At the PET-OMAD-S (machine-learned potential) level, ordered Hf0.5Zr0.5O2 in #115 (-0.8% biaxial strain in the (110) plane) shows a mean atomic volume of 10.8 Å³/atom.
At the LDA level, CdS in #194 shows a mean atomic volume of 19.8 Å³/atom. Experiment gives CdS (F-43m) a volume of 24.81 Å³/atom (diffraction).
At the CHGNet 0.3.0 (machine-learned potential) level, Al4AsPSb2 in #6 (at 1.5 GPa) shows a mean atomic volume of 24.8 Å³/atom.
At the PBEsol level, VNb2N3 in #12 shows a mean atomic volume of 9.9 Å³/atom.